{"compound": "Ca3PdAl3Ge2", "space_group": "P31m, trigonal", "system": "Ge-site As, 1 in 6", "method": "r²SCAN", "lattice parameter a [angstrom]": 6.967, "c-axis lattice parameter [angstrom]": 4.360, "average bond length at the dopant site (9 nearest neighbors) [angstrom]": 2.940, "change in average atomic volume [%]": -0.121}
{"compound": "Cd3Zn5Se4Te4", "space_group": "Cm", "method": "r²SCAN", "lattice parameter a [angstrom]": 7.404, "b lattice parameter [angstrom]": 4.275, "c-axis lattice parameter [angstrom]": 28.33}
{"compound": "LiLaTe2", "space_group": "R-3m, rhombohedral", "method": "GGA-PBEsol", "lattice parameter a [angstrom]": 4.496, "c-axis lattice parameter [angstrom]": 20.77, "ρ [g/cm³]": 5.495, "mean NN distance [angstrom]": 3.090, "average bond length from La to its 6 closest atoms [angstrom]": 3.183}
{"compound": "LiCa2TcH6", "space_group": "Fm-3m", "system": "Fe substituting for Tc, 1 in 4", "method": "r²SCAN", "lattice parameter a [angstrom]": 7.259, "average bond length at the dopant site (6 nearest neighbors) [angstrom]": 1.682, "change in average atomic volume [%]": -1.610}
{"compound": "beta-GaSe", "system": "Se-site Co, 1 in 16", "method": "r2SCAN+D3(BJ)", "lattice parameter a [angstrom]": 3.737, "c-axis lattice parameter [angstrom]": 15.62, "average bond length at the dopant site (3 nearest neighbors) [angstrom]": 2.470, "change in average atomic volume [%]": -3.976}
{"compound": "MgCu2SiS4", "space_group": "Pmn21", "system": "Ge substituting for Mg, 1 in 4", "method": "HSE", "lattice parameter a [angstrom]": 7.761, "b lattice parameter [angstrom]": 6.404, "c-axis lattice parameter [angstrom]": 6.162, "average bond length at the dopant site (4 nearest neighbors) [angstrom]": 2.584, "change in average atomic volume [%]": 0.884}
{"compound": "coesite (SiO2)", "space_group": "C2/c", "system": "Ge substituting for Si (site 1 of 2), 1 in 8", "method": "r²SCAN", "lattice parameter a [angstrom]": 7.201, "b lattice parameter [angstrom]": 12.51, "c-axis lattice parameter [angstrom]": 7.173, "average bond length at the dopant site (4 nearest neighbors) [angstrom]": 1.727, "change in average atomic volume [%]": 2.092}
{"compound": "InGa5N5Sb", "space_group": "P3m1, trigonal", "method": "r²SCAN", "lattice parameter a [angstrom]": 3.234, "c-axis lattice parameter [angstrom]": 19.75}
{"compound": "FeC6Sn2N6", "space_group": "P-3, trigonal", "method": "r2SCAN+D3(BJ)", "lattice parameter a [angstrom]": 7.184, "c-axis lattice parameter [angstrom]": 5.259, "ρ [g/cm³]": 3.174, "mean NN distance [angstrom]": 1.356, "average interlayer distance d [angstrom]": 5.259, "observed": "a = 7.181, c = 5.364 Å (Rietveld refinement of X-ray and neutron powder diffraction)"}
{"compound": "Hf2ZrC2", "space_group": "R-3m, rhombohedral", "method": "r²SCAN", "lattice parameter a [angstrom]": 3.308, "c-axis lattice parameter [angstrom]": 24.05}
{"compound": "Cd3SSeTe", "space_group": "Cc, monoclinic", "system": "Te-site Br, 1 in 6", "method": "r²SCAN", "lattice parameter a [angstrom]": 13.14, "b lattice parameter [angstrom]": 7.599, "c-axis lattice parameter [angstrom]": 8.373, "average bond length at the dopant site (4 nearest neighbors) [angstrom]": 2.927, "change in average atomic volume [%]": 0.747}
{"compound": "AgAlO2", "space_group": "P63/mmc, hexagonal", "system": "Ag-site In, 25% In", "method": "r²SCAN", "lattice parameter a [angstrom]": 2.884, "c-axis lattice parameter [angstrom]": 12.41, "average bond length at the dopant site (2 nearest neighbors) [angstrom]": 2.265, "change in average atomic volume [%]": 1.666}